First-principles data

Crystal, Space group, Case, Functional, Remark, Result, observed
MgZnO2, Cmmm, "neutral O vacancy (site 2 of 2), 32-atom cell, from the pure elements", PBE, -, E_form 4.53 eV, -
tetragonal CuZrSiP, "P4/nmm, no. 129", "neutral Si antisite on the Cu site, 32-atom cell", PBEsol, -, DOS within ~0.4 eV of E_F 0.306 states/eV per atom, -
β-TaNO, -, "F replacing O, 1 in 8", SevenNet-l3i5 (machine-learned potential), -, energy of substitution 0.26 eV, -
rhombohedral Ti2CN, "R-3m, no. 166", -, PBEsol, -, a 3.002 Å; unit cell dimension c 14.76 Å, -
monoclinic WZrN2O2, "Pc, no. 7", -, PBEsol, -, ΔE_f -1.82 eV atom⁻¹, -
hexagonal MoZrN2, "P-6m2, no. 187", -, PW91, -, DOS within ~0.4 eV of E_F 0.286 states/eV per atom, -
hexagonal SiC, "P6_3/mmc, no. 194", -, PBE, doubtful, DOS within ~0.4 eV of E_F 0.098 states/eV per atom, -
pyrite-type AuSb2, -, -, SCAN, -, DOS within ~0.4 eV of E_F 0.404 states/eV per atom, -
Sn2TaS3Se3, -, "neutral Se-site vacancy (site 1 of 3) in a sheet, 27-atom cell, from the pure elements", PET-OMat-S (machine-learned potential), -, E_form 1.02 eV, -
triclinic Sn3HfGe2Si2O16, "P1, no. 1", -, PBEsol, -, mean interatomic distance between hafnium and its 4 nearest neighbouring atoms 1.937 Å, -
hexagonal GaP, -, -, PBEsol, -, atomic volume 20.1 Å³/atom, GaP (F-43m): volume = 20.24 Å³/atom (diffraction)
trigonal SnSi5, "P3m1, no. 156", -, PBE, -, a 4.001 Å; unit cell dimension c 9.848 Å; theoretical density 3.151 g/cm3; mean nearest-neighbour distance 2.401 Å; minimum pair distance r_min (H atoms omitted) 2.353 Å, -